DFT results

| compound | symmetry | case | functional | calculated E_g [eV] | measured |
|---|---|---|---|---|---|
| CaIrO3-type MgGeO3 | - | - | evGW@r2SCAN | 6.09 | MgGeO3 (Pbca): optical gap 5.68 eV (polycrystal, 295 K, diffuse reflectance) |
| PbGe3O8 | Cmmm | at the lattice parameters of SnGe3O8 | HSE06 | 2.69 | - |
| BaCo2Cu | Cm | - | r2SCAN+rVV10 | 0.00 | - |
| InAl3PSb3 | R3m | -3% uniaxial strain along [11-20], other dimensions held | DD-r2SCANH+SOC | 0.97 | - |